{"compound": "I₃PZn₃", "space_group": "Pm", "method": "r2SCAN+rVV10", "magnetic moment [μB/atom]": 0.00}
{"compound": "ReGa4", "space_group": "Im-3m", "system": "(110) surface", "method": "r2SCAN", "electron work function [eV]": 3.58}
{"compound": "GaAs: the GaAs(110) surface with 1 O, 1 S and 2 H added, structure 93506c", "method": "Our DFT code (PBEsol)", "energy referenced to the starting point [eV]": -1.58}
{"compound": "CuLiO₄Sr₂", "space_group": "I4/mmm", "method": "r2SCAN", "bulk modulus K [GPa]": 100}
{"compound": "MgN₂Ti", "space_group": "R3̄m", "method": "r2SCAN+rVV10", "E_f [eV atom⁻¹]": -1.63}
{"compound": "HgInAsTe", "space_group": "R3m", "method": "PBE", "V/N [Å³ per atom]": 33.0}
{"compound": "H|Si5|Cl at −0.2% strain with 18×10¹² holes per cm²", "method": "Quantum ESPRESSO (PBE, charged gate)", "gate bias voltage [V]": -1.53, "capacitance-equivalent SiO₂ thickness [nm]": 1.79}
{"compound": "silver(I,III) oxide(100) surface", "space_group": "Fm3̄m", "method": "r2SCAN", "specific surface energy [J/m2]": 0.45}
{"compound": "Br₃I₃La₂", "space_group": "P6̄", "method": "HSE06", "computed direct band gap [eV]": 3.76}
{"compound": "orthorhombic bismuth triborate", "method": "r2SCAN", "V/N [Å³ per atom]": 8.8, "experiment": "BiB3O6 (C2): volume = 11.13 Å³/atom (diffraction)"}
{"compound": "Heusler InNi₂Sc", "method": "r2SCAN", "ρ [g/cm3]": 7.65, "decomposition energy (negative if stable) [meV atom⁻¹]": 7, "cohesive energy [eV atom⁻¹]": 4.39, "Fermi-level density of states [per eV per atom]": 0.58}
{"compound": "TlAlS2", "space_group": "C2/c", "method": "r2SCAN", "magnetic moment [μB/atom]": 0.00}
{"compound": "H₂Li₄O₃", "space_group": "I4/mmm", "method": "r2SCAN", "ρ [g/cm3]": 1.72, "decomposition energy (negative if stable) [meV atom⁻¹]": 12, "cohesive energy [eV atom⁻¹]": 3.91}
{"compound": "Fe₁₅Ge₁₃", "space_group": "R3̄m", "method": "r2SCAN", "remark": "the magnetic order is undecided", "magnetic moment [μB/atom]": 0.24}
{"compound": "CaH₄Rb₂", "space_group": "I4/mmm", "method": "r2SCAN", "magnetic moment [μB/atom]": 0.00}
{"compound": "1 µm of AlAs, doped to 1e15 cm⁻³", "method": "VASP (PBE)", "electrical breakdown voltage [V]": 42.0, "threshold energy for electron-initiated impact ionization [eV]": 2.98}